- Ga4P3As (space group P3m1), under biaxial strain of +1% in the (11-20) plane: PET-MAD-S 1.6 (machine-learned potential) volume per atom 21.2 Å3/atom
- Sr2AuO4 (space group I4/mmm), on the lattice of Sr2CuO4: r2SCAN (remark: without LO-TO splitting) maximum zone-center phonon frequency (no LO-TO splitting) 926 cm⁻¹
- cubic zirconium carbide, +1% axial strain in the [111] direction: HSE06 lowest q = 0 optical phonon frequency ν_opt (minus sign if imaginary) 396.8 cm⁻¹
- Ta2Se3 (tantalum selenide) (space group P21/m), under biaxial strain of -2% in the (010) plane: r2SCAN lattice parameter a 6.481 Å, lattice constant b 3.477 Å, lattice parameter c 9.084 Å, theoretical density 10.03 g/cc, average distance from each atom to its closest neighbor 2.562 Å, smallest first-neighbour distance of selenium 2.501 Å; vs measured: Ta2Se3 (P21/m): a = 6.495, b = 3.408, c = 9.206 Å (cell quoted from ICSD 42982, on the paper's own axes); unstrained Ta2Se3 (Mo2S3 type, P21/m): density = 10.04 g/cm³ (X-ray density, X-ray diffraction)
- Y2InP (space group R-3m): HSE06 (remark: doubtful: it includes the strain energy of another functional's geometry) E_f -1.18 eV atom⁻¹
- AlN (aluminum nitride) (space group Fm-3m), under biaxial strain of -1.2% in the (001) plane: PBEsol calculated bandgap energy 4.53 eV; vs measured: unstrained AlN (wurtzite, P63mc): band gap = 6.2 eV (300 K, direct)
- LiInS2 (lithium thioindate) (space group R-3m): HSE06 volume per atom 18.6 Å3/atom; vs measured: LiInS2 (Pna21): volume = 22.43 Å³/atom (diffraction)
- Mg2Pb2S3Se (space group R-3m): PBEsol lowest q = 0 optical phonon frequency ν_opt (minus sign if imaginary) 49.19 cm⁻¹
- NaIBr2 (space group P63/mmc): PBEsol (remark: doubtful) relative permittivity εr (electronic contribution, averaged over directions) 3.901, directionally averaged long-wavelength refractive index 1.975
- CsRbHCl (space group R3m), +1.6% biaxial strain in the (0001) plane: HSE06 lattice parameter a 4.701 Å, lattice parameter c 22.61 Å, theoretical density 2.933 g/cc, average distance from each atom to its closest neighbor 3.236 Å, smallest first-neighbour distance of rubidium 3.182 Å, first-shell Rb bond distance (max.) 3.317 Å
- ZnSiN2 (zinc silicon nitride) (space group R3m), 15 GPa: PBE0 calculated bandgap energy 2.85 eV
- wurtzite boron phosphide (space group P63mc), -1.6% axial strain in the [11-20] direction: r2SCAN (remark: without LO-TO splitting) maximum zone-center phonon frequency (no LO-TO splitting) 837 cm⁻¹; vs measured: unstrained BP (zinc blende, F-43m): highest zone-centre phonon = 794 cm⁻¹ (300 K, Raman scattering)
- ZrAuPO5 (space group C2/c): HLE16 calculated minimum direct energy gap 3.350 eV
- SrAuPtSi2 (strontium gold platinum silicide) (space group I-4m2): PET-OMAD-S (machine-learned potential) Hill shear modulus 46.92 GPa, E_Hill 122.3 GPa, C11 174.7 GPa, C12 50.13 GPa, C13 80.82 GPa, C33 165.3 GPa
- MnSeF (space group P3m1), +2.25% shear deformation between [11-20] and [1-100]: r2SCAN total magnetic moment per atom 1.33 μB per atom
- Zn3Cd2Se3Te2 (space group R3m): PET-OMat-S (machine-learned potential) volume per atom 28.5 Å3/atom
- LaHfRh2 intermetallic (space group P4/mmm): HSE06 C13 106.7 GPa, C33 193.2 GPa, C44 19.61 GPa, Poisson's ratio νH in the Hill approximation 0.402, longitudinal sound velocity vl (polycrystalline) 3.868 km/s, transverse wave speed cT in a polycrystalline solid 1.566 km/s
- Mg2LaHgP3 (magnesium lanthanum mercury phosphide) (space group P63/mmc), +1.2% axial strain in the [11-20] direction: PBEsol total energy per atom referenced to zero strain 0.728 meV per atom, uniaxial stress (tension positive) 1.073 GPa
- Ir2Ru2EuBaGe4 (space group C222): PBEsol average distance from Eu to its 22 nearest neighbors 3.553 Å
- Zn2STe (space group R3m): PBEsol (remark: without LO-TO splitting) maximum zone-center phonon frequency (no LO-TO splitting) 323 cm⁻¹
- ZrNbW2N2 (zirconium niobium tungsten nitride) (space group Amm2): r²SCAN+SOC DOS within ~0.2 eV of EF 0.553 states/eV per atom
- SrMgZnGa2 intermetallic (space group I-4m2), under biaxial strain of -0.75% in the (110) plane: PET-MAD-S 1.6 (machine-learned potential) (remark: without LO-TO splitting) maximum zone-center phonon frequency (no LO-TO splitting) 251 cm⁻¹
- CrPd2 intermetallic (space group Fmmm): PBEsol+DMFT maximum long-time d-shell magnetic moment in the paramagnetic phase 4.062 μ_B, largest instantaneous d-electron local moment 4.194 μ_B
- Sc3GaN (scandium gallium nitride) (space group P63/mmc): r2SCAN volume per atom 17.2 Å3/atom
- VInF3 (space group Pm-3m), -2% biaxial strain in the (111) plane: HSE06 lattice parameter a 4.186 Å, theoretical density 5.048 g/cc, average distance from each atom to its closest neighbor 2.258 Å, smallest first-neighbour distance of fluorine 2.093 Å, first-shell F bond distance (max.) 2.093 Å, strain component in the direction normal to (111) 2.445 %
- Ti6NbMo2Ni3 (space group Cmmm): r²SCAN+rVV10 volume per atom 14.7 Å3/atom
- FePt2Ni (space group P4/mmm), -0.5% biaxial strain in the (001) plane: HSE03 (remark: without LO-TO splitting) maximum zone-center phonon frequency (no LO-TO splitting) 234 cm⁻¹
- CO2 (carbon dioxide) (space group P42/mnm), 2 GPa: LDA (remark: without LO-TO splitting) maximum zone-center phonon frequency (no LO-TO splitting) 2393 cm⁻¹; vs measured: CO2 (alpha-CO2 (cubic), Pa-3): highest zone-centre phonon = 2344 cm⁻¹ (film, 65 K, infrared transmission spectroscopy)
- Sc2NiPd intermetallic (space group P4/mmm): MACE-MPA-0 (machine-learned potential) C44 40.23 GPa, Poisson's ratio νH in the Hill approximation 0.330, longitudinal sound velocity vl (polycrystalline) 5.033 km/s, transverse wave speed cT in a polycrystalline solid 2.538 km/s, θD from the mean sound velocity 329.5 K
- ScLa2SbTe6 (space group Cm): r²SCAN+D3(BJ)-ATM volume per atom 36.1 Å3/atom
- CaSrNI (space group P63mc): r2SCAN volume per atom 24.8 Å3/atom
- BaSrPt2Ge6 (barium strontium platinum germanide) (space group Amm2): rev-vdW-DF2 DOS within ~0.2 eV of EF 0.328 states/eV per atom